InAsO4 (No. 88) by mBJ => calculated electronic band gap 3.6 eV
Ga2SeTe2 (No. 44), biaxially strained by +3% in the (001) plane by hybrid DFT (HSE06) => calculated electronic band gap 1.8 eV; vs lab value: unstrained Ga2SeTe2 (defect zincblende with ordered vacancy planes, F-43m): band gap = 1.22 eV (optical transmission and reflectance)